Measurements on Fe3C (Pnma) find a saturation moment per atom of 1.2 μB (cementite, 291 K, average per Fe atom at 18 C). With DFT-r2SCAN, we obtain for Fe3C (Pnma) a net moment of 1.53 μB/atom.
Calculations on CrS (P63/mmc) with DFT (LDA) (remark: not the ground state) yield a net moment of 1.05 μB/atom.
With WC, we obtain for BFeNi (Ima2) (+2.4% (001) biaxial strain) a net moment of 0.70 μB/atom.
Calculations on CoMo (R-3m) with WC yield a net moment of 0.00 μB/atom.
Calculations on Fe3MnNi4 (P2/m) with AM05 yield a net moment of 1.45 μB/atom.
With DFT-PBE, we obtain for Hf9MnPRe3 (P63/mmc) a net moment of 0.05 μB/atom.
Calculations on Ca3RuCrO6 (C2/c) with DFT-r2SCAN yield a net moment of 0.18 μB/atom.
Calculations on RuAg2 (Fm-3m) with DFT-PBE yield a net moment of 0.61 μB/atom.
With DFT-PBE, we obtain for alpha-CoO4S (in the ferromagnetic phase) a net moment of 0.50 μB/atom.
With DFT-PBEsol, we obtain for Cu3Fe3Se4 (Cm) a net moment of 0.61 μB/atom.
With PBE+U, we obtain for Ag2CrCs2O4 (C2/m) a net moment of 0.23 μB/atom.
With DFT-r2SCAN, we obtain for HfZr2VN4 (Pmm2) (spins ferromagnetic) a net moment of 0.27 μB/atom.
With DFT-PBE, we obtain for Fe2Mn2Ni5Pt (P4mm) a net moment of 1.59 μB/atom.
Calculations on Ba4Ca3Mg13Ni4 (P4/m) with DFT-PBE yield a net moment of 0.00 μB/atom.
Calculations on Cr3Si (Fm-3m) (+3% (110) biaxial strain) with DFT-PBE (remark: doubtful) yield a net moment of 0.50 μB/atom.
Calculations on Bi2MnTe4 (R-3m) (+3% uniaxial deformation along [11-20]) with PBE+D3(BJ) (remark: not the ground state) yield a net moment of 0.71 μB/atom.
Calculations on Al4Co2MnNi (Pmmm) (ordered Pmmm structure) with WC yield a net moment of 0.12 μB/atom.
Calculations on a 2D slab of SeTeV (+3% uniaxial strain along the shortest lattice vector) with DFT-PBE yield a net moment of 0.33 μB/atom.
When LuFe2O4 (charge-ordered layered rhombohedral-derived, R-3m) is measured, the saturation moment per atom is 0.4143 μB (magnetisation). With DFT-r2SCAN, we obtain for LuFe2O4 (C2/m) a net moment of 0.00 μB/atom.
Calculations on MnO3Pt (R3c) with DFT-PBE yield a net moment of 0.00 μB/atom.
With PBE+U, we obtain for Eu2Ag3Si5 (Ibam) a net moment of 1.40 μB/atom.
With DFT-PBEsol, we obtain for O2V (Pbca) a net moment of 0.33 μB/atom.
With DFT-PBEsol, we obtain for AlFeMnSb (P21) a net moment of 0.91 μB/atom.
With DFT-PBE, we obtain for CrFeInZn (P4mm) (with the lattice vectors of CrFeZnAl) a net moment of 1.15 μB/atom.
Calculations on a 2D slab of NbTe4V with DFT (LDA) yield a net moment of 0.22 μB/atom.
With DFT-PBE, we obtain for AlCo (R-3m) (+1.5% uniaxial deformation along [11-20]) a net moment of 0.32 μB/atom.
With PBE+D3(BJ), we obtain for Mo2ReS8Ti (P3m1) a net moment of 0.05 μB/atom.
Calculations on LaCo2B (P6222) with DFT-PBE yield a net moment of 0.00 μB/atom.
With DFT-PBEsol, we obtain for AgSb3V2 (P-4m2) a net moment of 0.33 μB/atom.
With WC, we obtain for CoMnTe2 (Pmma) a net moment of 0.60 μB/atom.
With DFT-r2SCAN, we obtain for Fe13Mn3 (P4/mmm) a net moment of 2.57 μB/atom.
With DFT-r2SCAN, we obtain for Bi4Cr3Ni (P-3m1) a net moment of 1.35 μB/atom.